Calculated properties

Hf3ZrC3P (space group Pmmm)
functional: PBE
density of electronic states g(E) within roughly 0.2 eV on either side of the Fermi level: 0.222 states/eV per atom

L10 MnPd (space group P4/mmm)
functional: revPBE
remark: not the ground state
density of electronic states g(E) within roughly 0.2 eV on either side of the Fermi level: 0.405 states/eV per atom
mean carrier speed at the Fermi energy: 5.925 10⁵ m/s
spin polarisation near the Fermi level: -34.32 %
largest on-site spin moment: 3.954 μB
observed: MnPd (CuAuI type, P4/mmm): ordered moment = 4.4 μB (for Mn, 298 K, neutron diffraction)

ordered ZrTa0.5Nb0.5N2 (space group Pmm2), +2% (001) biaxial strain, out-of-plane dimension fixed
functional: PBEsol
density of electronic states g(E) within roughly 0.2 eV on either side of the Fermi level: 0.335 states/eV per atom
E(ε) − E(0): 18.95 meV per atom
mean in-plane stress σ_∥ (positive = tensile): 13.53 GPa

TaZrP2 (space group P3m1), external pressure of 6 GPa
functional: PBE
density of electronic states g(E) within roughly 0.2 eV on either side of the Fermi level: 0.909 states/eV per atom
mean carrier speed at the Fermi energy: 2.348 10⁵ m/s

β-NiAl
functional: PBEsol
density of electronic states g(E) within roughly 0.2 eV on either side of the Fermi level: 0.410 states/eV per atom
arithmetic mean of the Voigt and Reuss shear moduli: 79.34 GPa
modulus of elasticity (Hill average): 206.5 GPa
C11: 224.7 GPa
C12: 147.8 GPa
C44: 128.3 GPa
observed: shear modulus = 76 GPa, Young's modulus = 206 GPa (B2), C11 = 212 GPa (B2, single crystal, 298 K), C12 = 143 GPa (B2, single crystal, 298 K), C44 = 116.8 GPa (single crystal)

Pt3Zn3Sb2 (space group Pmm2)
functional: r2SCAN
density of electronic states g(E) within roughly 0.2 eV on either side of the Fermi level: 0.353 states/eV per atom

ordered Ru2Ge0.5Si0.5 (space group P-6m2)
functional: PW91
density of electronic states g(E) within roughly 0.2 eV on either side of the Fermi level: 1.308 states/eV per atom
spin polarisation near the Fermi level: -33.52 %
largest on-site spin moment: 0.577 μB

Ag3In (space group P-6m2)
functional: r2SCAN
density of electronic states g(E) within roughly 0.2 eV on either side of the Fermi level: 0.240 states/eV per atom
mean carrier speed at the Fermi energy: 11.89 10⁵ m/s
arithmetic mean of the Voigt and Reuss shear moduli: 22.61 GPa
modulus of elasticity (Hill average): 62.28 GPa
C11: 105.6 GPa
C12: 73.34 GPa
observed: Ag3In (alloy, P63/mmc): Young's modulus = 82.3 GPa (303 K, nanoindentation)

BaNi2GeSn (space group I4mm), ε_[110] = +3%, uniaxial
functional: PBE
density of electronic states g(E) within roughly 0.2 eV on either side of the Fermi level: 0.662 states/eV per atom
E(ε) − E(0): 1.602 meV per atom
uniaxial stress (+ tensile, − compressive): 0.723 GPa

ZrTaSi2 (space group P2_1/m)
functional: PBE
density of electronic states g(E) within roughly 0.2 eV on either side of the Fermi level: 0.435 states/eV per atom

ordered NiGe0.25Si0.75 (space group Pm), ε = +2% along [010], all other strain components zero
functional: PBE+rVV10L
density of electronic states g(E) within roughly 0.2 eV on either side of the Fermi level: 0.271 states/eV per atom

Cr2PAs (space group P-6m2), at 1.5 GPa
functional: optB88-vdW
density of electronic states g(E) within roughly 0.2 eV on either side of the Fermi level: 0.631 states/eV per atom
spin polarisation near the Fermi level: 24.50 %
largest on-site spin moment: 2.190 μB

NbTi5C2N2 (space group C2)
functional: SCAN
density of electronic states g(E) within roughly 0.2 eV on either side of the Fermi level: 0.584 states/eV per atom

Zr2NCl (space group P-6m2), +2.4% (0001) biaxial strain, out-of-plane dimension fixed
functional: LDA
density of electronic states g(E) within roughly 0.2 eV on either side of the Fermi level: 0.442 states/eV per atom
mean carrier speed at the Fermi energy: 3.550 10⁵ m/s

Zr4MoN5 (space group R-3m)
functional: PW91
density of electronic states g(E) within roughly 0.2 eV on either side of the Fermi level: 0.441 states/eV per atom

RhTe2 (space group Pnnm), +1% uniaxial strain along [010]
functional: r2SCAN
remark: doubtful: the average over energy may be far from the value at the Fermi level itself, and can even change the other way
density of electronic states g(E) within roughly 0.2 eV on either side of the Fermi level: 0.746 states/eV per atom